Simulation summary

Crystal; Symmetry; System; Theory; Remark; Result; lab value
CoBi2GeO6; R3; -0.75% biaxial strain in the (0001) plane; PBE; -; calculated E_g 0.00 eV; -
PtTiSe4; P-3m1; -; rev-vdW-DF2; -; atomic volume 21.5 A^3/atom; -
delafossite CuAlO2; R-3m; +0.8% biaxial strain in the (0001) plane; r2SCAN; doubtful; directionally averaged hole effective mass (harmonic mean) 2.765 m₀; unstrained CuAlO2 (delafossite 3R, R-3m): hole mass = 0.6 m_e (single crystal, in the basal plane, 300 K, ARPES)
MoLi4O4; I4/m; -; PET-OMat-S (machine-learned potential); without LO-TO splitting; highest Γ-point phonon frequency 716 1/cm; -
Pb3Sn2TiO9; Pm; -; MACE-MPA-0+D3(BJ) (machine-learned potential); -; atomic volume 13.6 A^3/atom; -
WK2Cl6; Fm-3m; -0.5% equibiaxial strain in (001); PBE; -; atomic volume 27.6 A^3/atom; -
Cd2InVO6; C2/m; -2% uniaxial strain along [001]; PBEsol; -; calculated minimum direct band gap 1.233 eV; -
α-Sn; Fd-3m; -; LDA; -; "mean density of states in a window of roughly ±0.2 eV centred on E_F 0.029 states/eV per atom; G_VRH 27.63 GPa; E_VRH 68.96 GPa; c11 72.09 GPa; c12 32.34 GPa; c44 34.46 GPa"; "C11 = 69 GPa (semiconducting form), C12 = 29 GPa (diamond), C44 = 36.2 GPa (gray tin); Sn (I41/amd): shear modulus = 20.8 GPa (polycrystal, rolled), Young's modulus = 55 GPa (298 K)"
CsCl-type CoTi; -; -; BLYP; -; calculated E_g 0.00 eV; band gap = 0 eV (a metal, no gap)
GaPb4; I4/mmm; -; PBEsol; doubtful: the k-mesh, or the interpolation on it, may be too coarse; mean density of states in a window of roughly ±0.2 eV centred on E_F 0.443 states/eV per atom; -
α-MgSO4; -; -0.75% strain applied along the [010] axis; r2SCAN; -; "directionally averaged hole effective mass (harmonic mean) 2.098 m₀; ΔE vs. the undeformed cell 0.367 meV per atom; σ (uniaxial, tension positive) -0.978 GPa"; -
SnPb4Ge5; I-4; -; PET-OMAD-S (machine-learned potential); -; atomic volume 31.0 A^3/atom; -
NiAs-type NiTe; P63/mmc; -; r2SCAN; -; "mean density of states in a window of roughly ±0.2 eV centred on E_F 0.602 states/eV per atom; average Fermi velocity 4.868 10⁵ m/s"; -
ordered GaTe0.5Se0.5; P-6m2; -1% equibiaxial strain in (0001); HSE06@PBE; -; calculated E_g 0.99 eV; GaTe0.5Se0.5 (alloy, monoclinic, C2/m): band gap = 1.8 eV (nanostructure, photoluminescence)
SnHfO4; P-421m; -; PBEsol; -; calculated E_g 2.55 eV; -
MoTaSeTe3; -; sheet, in-plane uniaxial ε = +0.5%, ⊥ shortest lattice translation; r2SCAN; -; "mean density of states in a window of roughly ±0.2 eV centred on E_F 0.625 states/eV per atom; ΔE vs. the undeformed cell 0.192 meV per atom; uniaxial stress as force per unit width (positive for tension) 0.406 N/m"; -